DFT results

[EAM (force field)] Ti [Fm-3m]: mean atomic volume = 17.9 A^3/atom; vs measured: Ti (P63/mmc): volume = 17.64 Å³/atom (diffraction)
[SevenNet-0 (machine-learned potential)] monoclinic Li₃Al₂Bi₂ [C2/m]: frequency of the lowest Γ-point optical mode (negative values denote imaginary frequencies) = -128.2 cm-1
[DFT (PBE)] NiCoF2Cl2 [Cmmm]: calculated density = 4.111 g/cc, mean NN distance = 2.182 angstrom, lattice parameter a = 6.757 angstrom, lattice constant b = 8.051 angstrom, cell parameter along the c axis = 3.364 angstrom, ⟨d⟩ from the Ni site to its 2 NNs = 2.102 angstrom
[DFT (PBE)] TiBiFe2O6 [R3], at 3 GPa: lattice parameter a = 5.310 angstrom, cell parameter along the c axis = 14.19 angstrom, calculated density = 6.677 g/cc, mean NN distance = 1.993 angstrom, d_min(Fe–first shell) = 1.964 angstrom, distance from Fe to its farthest first-shell neighbor = 2.190 angstrom
[optB86b-vdW] CoPd3GeSi3 [Pm], at 4 GPa: density of states within about 0.2 eV of the Fermi energy = 0.284 states/eV per atom
[hybrid DFT (HSE06)] MnSe [I-4m2], -2% biaxial strain in the (110) plane: theoretical bandgap = 2.66 eV; vs measured: unstrained MnSe (NaCl type, Fm-3m): band gap = 2.5 eV
[GFN1-xTB (tight binding)] tetragonal Al₅P₄As [I4̄], under biaxial strain of -3% in the (001) plane: strain-induced change in total energy = 12.89 meV per atom, mean in-plane stress σ_∥ (positive = tensile) = -3.348 GPa
[DFT (PBE)] TiSe₂, freestanding sheet: frequency of the lowest Γ-point optical mode (negative values denote imaginary frequencies) = 114.9 cm-1
[GFN1-xTB (tight binding)] WZ GaAs, under uniaxial strain of +3.6% in the [0001] direction (remark: without LO-TO splitting): highest Γ-point phonon frequency = 213 cm-1; vs measured: GaAs (P63mc): highest zone-centre phonon = 267 cm⁻¹ (nanostructure, Raman scattering at room temperature)
[DFT (PBEsol)] BaSrTi2O6 [P4/mmm] (remark: doubtful): harmonic average of the effective mass of holes over crystal directions = 1.105 mₑ
[DFT (PBEsol)] B1 LiCl, +3% biaxial strain parallel to (111), zero out-of-plane strain: strain-induced change in total energy = 6.719 meV per atom, mean in-plane stress σ_∥ (positive = tensile) = 2.272 GPa
[DFT (PBE)] rhombohedral Li₂TiMoO₆ [R3] (remark: doubtful): conduction-band effective mass = 1.68 mₑ